Calculations on LiPSe2 [Cm, monoclinic] with DFT (PBE) yield an E_form of -0.50 eV per atom.
Calculations on SnGe2Se2Te [P3m1] with DFT (LDA) yield an E_form of -0.21 eV per atom.
Experimentally, HfO2 (P21/c) has a formation enthalpy of -1145 kJ/mol (298 K, Barin thermochemical tables). Calculations on anatase HfO2 [I41/amd] with DFT (LDA) (remark: doubtful: it includes the strain energy of another functional's geometry) yield an E_form of -3.91 eV per atom.
Calculations on Ba2SmV2O7 [I4/mmm, tetragonal] with PBE+U yield an E_form of -3.00 eV per atom.